First-principles data

monoclinic ordered Ba0.2Sr0.6Ca0.2O (space group Cm) / vdW-DF3-opt2 / atomic volume 17.3 Å³ per atom
BaAuAl6 (space group P4/mmm) / r²SCAN / atomic volume 21.2 Å³ per atom
monoclinic Mn5W (space group C2/m) / GGA-PBEsol / atomic volume 11.5 Å³ per atom
trigonal TiMo3N4 (space group P-3m1) / r2SCAN+SOC / atomic volume 9.9 Å³ per atom
monoclinic RuAsSe (space group P2_1/c) / HSE / atomic volume 17.3 Å³ per atom
monoclinic ordered InTe0.5Se0.5 (space group Cm), uniaxial [010] strain of +2% / r2SCAN+D3(BJ) / atomic volume 30.1 Å³ per atom
tetragonal CuPt (space group P4/nmm) / PET-OMat-S (machine-learned potential) / atomic volume 13.7 Å³ per atom
GeSe2O6 (space group P21/c), -0.5% biaxial strain in the (100) plane / GGA-PBEsol / atomic volume 13.9 Å³ per atom
Rb2ScGaBr6 (space group R-3) / GGA-PBEsol / atomic volume 33.3 Å³ per atom
cubic CaY2O4 (space group Fd-3m) / GGA-PBEsol / atomic volume 15.5 Å³ per atom
cubic BaY2O4 (barium yttrium oxide) (space group Fd-3m) / WC / atomic volume 17.4 Å³ per atom
monoclinic Rb2LaBiSe4 (space group P2/m) / PET-MAD-S 1.6 (machine-learned potential) / atomic volume 33.3 Å³ per atom
monoclinic ordered InSb0.25P0.75 (space group Cm) / GFN1-xTB (tight binding) / atomic volume 28.2 Å³ per atom
rock-salt calcium telluride (space group Fm-3m), +4.5% (110) biaxial strain / r²SCAN / atomic volume 34.7 Å³ per atom; vs measured: unstrained CaTe (Fm-3m): volume = 31.93 Å³/atom (diffraction)
ZrGa2In (space group P4/mmm) / HSE / atomic volume 18.9 Å³ per atom
orthorhombic MnFe (space group Pmmn) / r²SCAN / atomic volume 10.1 Å³ per atom
orthorhombic Sr2Ag2AsPO8 (space group Amm2) / GGA-PBEsol / atomic volume 14.4 Å³ per atom
trigonal NbWSSe3 (space group P3m1), -1.6% (0001) biaxial strain / rVV10 / atomic volume 20.9 Å³ per atom
BaCN2 (space group C2/m) / r²SCAN / atomic volume 20.4 Å³ per atom
monoclinic Y10PN (space group P2/m) / SG4 / atomic volume 27.9 Å³ per atom
monoclinic ordered Ga0.25Al0.75As0.5P0.25Sb0.25 (space group Pm), +1% (001) biaxial strain / r²SCAN / atomic volume 24.2 Å³ per atom
orthorhombic ZrIrCu (space group Cmcm), at 15 gigapascals / SevenNet-0 (machine-learned potential) / atomic volume 15.3 Å³ per atom
rhombohedral Ta2Nb3Mn (space group R-3m) / HSEsol / atomic volume 16.8 Å³ per atom
tetragonal Pt2AgGa (space group P4/mmm) / r²SCAN / atomic volume 15.4 Å³ per atom
trigonal CaLaPd2As2 (space group P-3m1), uniaxial [11-20] strain of +3.6% / PET-OMat-S (machine-learned potential) / atomic volume 22.5 Å³ per atom
tetragonal CaZn3Al (space group I4mm) / optB88-vdW / atomic volume 19.0 Å³ per atom
orthorhombic ordered Hf0.5Ti0.5Mo3 (space group Cmmm) / MACE-MPA-0 (machine-learned potential) / atomic volume 16.4 Å³ per atom
TiAl3-type Pd3In (space group I4/mmm), at 5 gigapascals / AM05 / atomic volume 15.2 Å³ per atom
tetragonal CaGa3Al (space group I4mm) / r2SCAN+D4 / atomic volume 19.9 Å³ per atom
trigonal Nb2Ru (space group P-3m1), at 8 gigapascals / r2SCAN+D3(BJ) / atomic volume 15.6 Å³ per atom
monoclinic SrGe2Br6 (space group C2/m) / SCAN+rVV10 / atomic volume 31.7 Å³ per atom
cubic Ba2AuP (space group Fm-3m), +0.75% (111) biaxial strain / r²SCAN / atomic volume 30.9 Å³ per atom